Calculated properties

We ran AM05 on MgZnSe2 (R-3m) and found that its volume per atom is 19.4 Å³/atom.
Measurements on unstrained Fe (Im-3m) find a volume of 11.70 Å³/atom (8 K, diffraction). We ran DFT (PBEsol) on Fe (I4/mmm) (-1% biaxial strain in the (001) plane) and found that its volume per atom is 10.1 Å³/atom.
When In2O (Pn-3m) is calculated with DFT (PBE), the average DOS within approximately ±0.2 eV of the Fermi level is 0.551 states/eV per atom.
We ran PBE+D3(BJ) on TaWS4 (P2/m, No. 10) and found that its formation energy per atom is -0.90 eV/atom.
We ran HSEsol on a sheet of GeMoTe3 and found that its largest local spin magnetic moment μ_spin is 2.504 Bohr magnetons.
We ran DFT (r2SCAN) on SnZrSr2O6 (P4/mcc, No. 124) (remark: doubtful: it includes the strain energy of another functional's geometry) and found that its energy relative to the I4/m ordering is 7.350 meV per atom.
We ran DFT (PBE) on Sn3TiO8 (Immm, No. 71) and found that its lattice constant a is 6.354 Å, its lattice constant b is 6.757 Å, its c is 6.768 Å, its ρ is 6.080 g/cc, its mean nearest-neighbour distance is 2.022 Å and its min. Ti–1NN distance is 1.982 Å.
We ran PBE+U on zircon-type VLaO4 and found that its formation energy per atom is -3.23 eV/atom.
We ran DFT (PBEsol) on AlGaInP3 (P3m1, No. 156) and found that its lowest zone-center optical phonon frequency (negative if imaginary) is 59.33 1/cm.
We ran PET-OMat-S (machine-learned potential) on Co5Ag6Cu (P3m1) and found that its volume per atom is 14.6 Å³/atom.
When PbSi4Ge5 (I-4m2, No. 119) (ε_biax = -2% in the (001) plane) is calculated with DFT (r2SCAN), the volume per atom is 22.5 Å³/atom.
We ran DFT (r2SCAN) on IrRuO4 (P-42_1m, No. 113) (ε_biax = -3% in the (110) plane) and found that its lattice constant a is 4.464 Å, its c is 6.107 Å, its ρ is 9.761 g/cc, its mean nearest-neighbour distance is 1.921 Å, its min. O–1NN distance is 1.878 Å and its longest O bond length in the first coordination shell is 1.994 Å.
When NbTiSr2O6 (P4/mmm, No. 123) ((110) plane strained biaxially by +2.4%, remaining dimensions unchanged) is calculated with MACE-MPA-0 (machine-learned potential), the strain-induced change in total energy is 17.47 meV per atom and the half-trace of the in-plane stress tensor (compression negative) is 8.437 GPa.
We ran DFT-LDA on Sn6Ni2Co (I4/mmm, No. 139) (ε_biax = -0.8% in the (001) plane) and found that its average DOS within approximately ±0.2 eV of the Fermi level is 0.389 states/eV per atom, its strain-induced change in total energy is 1.454 meV per atom and its half-trace of the in-plane stress tensor (compression negative) is -1.627 GPa.
When In5GaAs6 (Pm) is calculated with DFT (PBEsol) (remark: doubtful: it includes the strain energy of another functional's geometry), the formation energy per atom is -0.22 eV/atom.
When Ni4Pt2FeMn (Pmmm, No. 47) is calculated with DFT (r2SCAN), the net magnetization is 1.35 Bohr magnetons per atom.